Benchmark for C6H5N5 (P-1)

Volume: calculated: r2SCAN+rVV10 9.46 Å³/atom | measured: 10.25 Å³/atom (293 K, diffraction)